Computed values

A neutral B interstitial defect in Hf2ZrAgN (space group P4/mmm) (supercell size: 30 atoms, reference: pure elements) was studied in HSE06 (remark: doubtful: it includes the strain energy of another functional's geometry), where its formation energy equals -0.1 eV.
A neutral Cu vacancy in BaIrRhCu (space group R3m) (32-atom cell) was studied in PBEsol, where its density of electronic states g(E) within roughly 0.4 eV on either side of the Fermi level equals 0.890 states/eV per atom, its spin polarisation near the Fermi level equals -7.98 % and its largest on-site spin moment equals 0.364 Bohr magnetons.
Within HSE06, a Sb-on-Sn substitution (next to 4 Hf, 4 Nb and 1 Zr) in ordered Hf0.5Zr0.5NbSn (space group I4mm) (1/10 substitution) is found to have a substitution energy of -0.7 eV.
Hg substituting for Al in FeAl (space group Pm-3m) (6.25% Hg) was studied in r²SCAN (remark: doubtful: the cells may be in different spin or electronic states, so their differences needn't come from the stated change), where its unit-cell edge length a equals 2.951 angstrom, its average of the 8 shortest interatomic distances from the doping site equals 2.655 angstrom and its atomic volume change ΔΩ/Ω_0 equals 11.12 %.
Within r2SCAN+D3(BJ)-ATM, a two-dimensional structure of GeBiTe3 (space group P-31m) (thickness of 2 layers) is found to have an electron affinity (EA) of 4.2 eV.
Within rVV10, Sb substituting for Sn (site 2 of 3) in HfSn3S8 (space group Pm) (1 in 6) is found to have a substitution energy of 0.5 eV.
Within PBEsol, a Mn-on-Co substitution (next to 5 Si and 3 V) in VCo2Si3 (space group R3m) (1/8 substitution) is found to have a substitution energy of 1.3 eV.
The (110) surface of Au5Ag4Al (space group P4/mmm) (4.2 Å film) was studied in PBEsol, where its density of electronic states g(E) within roughly 0.2 eV on either side of the Fermi level equals 0.341 states/eV per atom.
Within PBEsol, Ruddlesden-Popper K3Ni2F7 (remark: not the ground state) is found to have a largest on-site spin moment of 1.697 Bohr magnetons.
Within PBEsol, a N-on-O substitution (next to 4 Cu) in Ag2Cu2O3 (space group Fddd) (1/12 substitution) is found to have a substitution energy of 2.4 eV.
ThFe2Si2 (space group I4/mmm) was studied in PBEsol, where its unit-cell edge length a equals 4.001 angstrom, its c lattice constant equals 9.514 angstrom, its calculated density equals 8.723 g cm⁻³, its mean nearest-neighbour (NN) spacing equals 2.434 angstrom and its minimum distance between any two atoms equals 2.266 angstrom. In experiments on it, a = 4.038, c = 9.82 Å (diffraction).
Within PBEsol, the (010) ordered Hg0.6Zn0.4Se0.4Te0.6 surface (space group Cm) (8.7 Å slab) is found to have a specific surface energy of 0.2 J/m^2.